SrSnO₃ in P4/mbm, (001) biaxial strain, ε = +0.8% / MACE-MPA-0 (machine-learned potential) / cell volume per atom 13.9 Å³ per atom; vs expt.: unstrained SrSnO3 (Pnma): volume = 13.13 Å³/atom (diffraction)